First-principles data

r²SCAN+rVV10 run on rock-salt barium oxide finished: calculated band gap = 2.3 eV; vs lab value: band gap = 3.95 eV